DFT results

## MgO2Zn (P3m1, No. 156), (11-20) surface, 6.6 Å film
PBE results
ionization potential: 5.81 eV

## Se5Ta2 (Pmmn, No. 59), atomically thin sheet, 1 layer
PBE+D3(BJ) results
ionization potential: 6.09 eV

## 2H-zinc(II) sulfide, (11-20) surface, 5.8 Å film
PBE results
ionization potential: 6.24 eV
experimental value: ZnS (phase not stated): ionisation energy 7.5 eV

## BN (boron nitride) (P-6m2, No. 187), atomically thin sheet, 1 layer
SCAN results
ionization potential: 6.07 eV

## YGaO3 (C2/m), (001) surface, 12.0 Å film
HSE06@PBE results
ionization potential: 7.79 eV

## W2MoS6 (Cm), sheet, 3 layers
AM05 results
remark: doubtful
ionization potential: 5.35 eV

## InGaSSe, sheet
PBE results
ionization potential: 5.91 eV

## B4 magnesia, (11-20) surface, 6.6 Å film
LDA results
ionization potential: 6.01 eV
experimental value: MgO (Fm-3m): ionisation energy 6.7 eV (MIES)

## alpha-HGaO2 (Pnma), (010) surface, 7.4 Å film
HSE06@PBE results
ionization potential: 8.02 eV

## SnO2 (stannic oxide) (P3_221, No. 154), (0001) surface, 10.4 Å film
LAK results
ionization potential: 7.67 eV
experimental value: SnO2 (rutile, P42/mnm): ionisation energy 8.5 eV

## LiSbTe2 (P-3m1), (10-10) surface, 14.8 Å film
PBEsol results
ionization potential: 4.96 eV

## HfTiO4 (Pmma), (100) surface, 7.8 Å film
HSE06 results
ionization potential: 7.83 eV

## BiSbI6 (R3), sheet, 1 layer
HSE06 results
ionization potential: 6.69 eV

## Ag2BrI (P4/nmm, No. 129), (100) surface, 6.4 Å film
HSE06@PBE results
ionization potential: 6.10 eV

## PbSSeSn (R3m, No. 160), (11-20) surface, 8.4 Å film
HSE06 results
ionization potential: 4.84 eV

## CrNbO4 (I-4m2), (100) surface, 7.7 Å film
LDA results
ionization potential: 5.12 eV

## BiSbTe3, atomically thin sheet
HSE06@PBE results
ionization potential: 5.42 eV

## MgTa2O6 (P42/mnm), (100) surface, 4.7 Å film
PBEsol results
ionization potential: 8.07 eV

## Si3N4 (trisilicon tetranitride), (0001) slab, about 7 Å thick, with Sb for the outermost N
r2SCAN results
ionization potential: 5.44 eV

## rutile TiO2 (P42/mnm), (100) surface, 13.9 Å film
r2SCAN results
ionization potential: 7.98 eV
experimental value: TiO2 (P42/mnm): ionisation energy 8.2 eV ((110) face)

## tetragonal TlInSe2 (I4/mcm), (101) surface, 7.8 Å film
LDA results
ionization potential: 5.05 eV

## HfGeO4 (hafnium germanate) (I4_1/a, No. 88), (001) surface, 10.6 Å film
LDA results
ionization potential: 7.75 eV

## BaCl2 (barium dichloride), (110) slab, about 10 Å thick, with Pb for the outermost Ba
PBE results
ionization potential: 6.81 eV

## θ-aluminium oxide (C2/m, No. 12), (100) surface, 17.4 Å film
LDA results
ionization potential: 7.04 eV